Simulation summary

* Zr6N (space group No. 162): r²SCAN shear modulus 57 GPa, E 145 GPa
* Ca5As4P4 (space group No. 12): r²SCAN shear modulus 37 GPa, E 90 GPa
* FeSbTe (space group No. 14): r²SCAN shear modulus 81 GPa, E 192 GPa
* Fe5Ni (space group P-3m1): r²SCAN shear modulus 91 GPa, E 235 GPa
* cubic zinc telluride: r²SCAN shear modulus 25 GPa, E 65 GPa; vs experiment: shear modulus 23.5 GPa, Young's modulus 61.3 GPa (bulk sample, nanoindentation)
* Ti2CN (space group No. 166): r²SCAN shear modulus 209 GPa, E 502 GPa; vs experiment: Ti2CN (alloy, Fm-3m): Young's modulus 430 GPa (sound velocity)
* La8RhGe5 (space group No. 82): r²SCAN shear modulus 24 GPa, E 63 GPa
* Y4GaN3 (space group No. 194): r²SCAN shear modulus 84 GPa, E 206 GPa
* Zr6Cu16Al7 (space group No. 225): r²SCAN shear modulus 85 GPa, E 213 GPa
* Ba3Ta4O12 (space group No. 229): r²SCAN shear modulus 121 GPa, E 302 GPa
* BaGe2 (space group Pnma): r2SCAN+rVV10 shear modulus 21 GPa, E 53 GPa
* La5Ga2Bi (space group No. 140): r²SCAN shear modulus 22 GPa, E 56 GPa
* NaCl-type lutetium monotelluride: r2SCAN+rVV10 shear modulus 24 GPa, E 66 GPa
* barium zinc niobate (space group No. 164): r²SCAN shear modulus 72 GPa, E 185 GPa
* BaMg3Ge2 (space group No. 12): r²SCAN shear modulus 33 GPa, E 79 GPa
* CaLa5Te8 (space group No. 82): r²SCAN shear modulus 24 GPa, E 61 GPa